Experimentally, Ge (Fd-3m) has a volume of 22.63 Å³/atom (diffraction).
Task: estimate the LDA result for Ge (Cmcm).
Answer: cell volume per atom 22 Å³ per atom

Q: What does PBE give for triclinic MoNbAs4 (P1)?
A: The cell volume per atom is 18 Å³ per atom.

Q: What does PET-OMAD-S (machine-learned potential) give for YAl2InN4 (Pmmm)?
A: The cell volume per atom is 11 Å³ per atom.

Task: estimate the r2SCAN result for rock-salt CaSe (Fm-3m).
Answer: cell volume per atom 26 Å³ per atom

Q: What does PBE+D3(BJ) give for tetragonal BiBaO2Br (I4mm)?
A: The cell volume per atom is 23 Å³ per atom.

Experiment gives MoSi2 (I4/mmm) a volume of 13.42 Å³/atom (diffraction).
Q: What does PBEsol give for tetragonal MoSi2?
A: The cell volume per atom is 13 Å³ per atom.

Task: estimate the SevenNet-l3i5 (machine-learned potential) result for tetragonal WTeMo2O12 (P4).
Answer: cell volume per atom 14 Å³ per atom

In experiments on MgTe (P63mc), the volume is 33.00 Å³/atom (diffraction).
Task: estimate the MACE-MPA-0 (machine-learned potential) result for MgTe (F-43m).
Answer: cell volume per atom 34 Å³ per atom

Task: estimate the PBE+D3(BJ) result for rhombohedral ScYCl6 (R3).
Answer: cell volume per atom 27 Å³ per atom

Q: What does PBEsol give for In6P3BiSb2 (Cm)?
A: The cell volume per atom is 30 Å³ per atom.

Q: What does PBEsol give for orthorhombic IrTiO4 (Cmmm)?
A: The cell volume per atom is 11 Å³ per atom.

Q: What does PET-OMat-S (machine-learned potential) give for cubic Ag2Ru (Fm-3m)?
A: The cell volume per atom is 20 Å³ per atom.

Task: estimate the PBEsol result for TiTaCo6 (P4/mmm).
Answer: cell volume per atom 11 Å³ per atom

Q: What does SevenNet-l3i5 (machine-learned potential) give for trigonal HfTi2CN2 (P-3m1)?
A: The cell volume per atom is 11 Å³ per atom.

Q: What does MACE-MPA-0 (machine-learned potential) give for monoclinic Cr2NiTe4 (C2/m)?
A: The cell volume per atom is 23 Å³ per atom.

Task: estimate the MACE-MPA-0 (machine-learned potential) result for monoclinic AlBSbAs (Pm).
Answer: cell volume per atom 21 Å³ per atom

Q: What does r2SCAN give for monoclinic ZrHfN2 (C2/m)?
A: The cell volume per atom is 12 Å³ per atom.

Q: What does EAM (force field) give for Pt2Al3 (P-3m1)?
A: The cell volume per atom is 16 Å³ per atom.

Task: estimate the PET-OMat-S (machine-learned potential) result for monoclinic Sn2NiCo2S2 (C2/m).
Answer: cell volume per atom 16 Å³ per atom

Task: estimate the PET-MAD-S 1.6 (machine-learned potential) result for cubic TlCsF3 (Fm-3m).
Answer: cell volume per atom 22 Å³ per atom

Q: What does PBE give for cubic HgCd3Te4 (P-43m)?
A: The cell volume per atom is 37 Å³ per atom.

Task: estimate the optB88-vdW result for orthorhombic GeSc2Se2Te2 (Imm2).
Answer: cell volume per atom 27 Å³ per atom

Task: estimate the PW91 result for orthorhombic In3YN4 (Cmmm).
Answer: cell volume per atom 14 Å³ per atom

Task: estimate the r2SCAN result for trigonal Zn2Mg2S3Se (P3m1).
Answer: cell volume per atom 22 Å³ per atom

Q: What does PET-OMAD-S (machine-learned potential) give for trigonal MoTiC (P3m1)?
A: The cell volume per atom is 12 Å³ per atom.

In experiments on GaP (F-43m), the volume is 20.24 Å³/atom (diffraction).
Q: What does GFN1-xTB (tight binding) give for GaP?
A: The cell volume per atom is 23 Å³ per atom.

Q: What does PET-OMAD-S (machine-learned potential) give for trigonal Si2CGe (P3m1)?
A: The cell volume per atom is 15 Å³ per atom.

Task: estimate the PET-MAD-S 1.6+D3(BJ) (machine-learned potential) result for orthorhombic ScHO2 (Cmc21).
Answer: cell volume per atom 10 Å³ per atom

Task: estimate the PBEsol result for orthorhombic AlCuAg (Imm2).
Answer: cell volume per atom 14 Å³ per atom

In the lab, PbSeO3 (P21/m) shows a volume of 15.93 Å³/atom (diffraction).
Task: estimate the rev-vdW-DF2 result for PbSeO3 (P21/m).
Answer: cell volume per atom 16 Å³ per atom

Q: What does LDA give for trigonal SnMo2TaSe4S4 (P3m1)?
A: The cell volume per atom is 19 Å³ per atom.

Task: estimate the PBE result for trigonal Al2Ga2N3P (P3m1).
Answer: cell volume per atom 13 Å³ per atom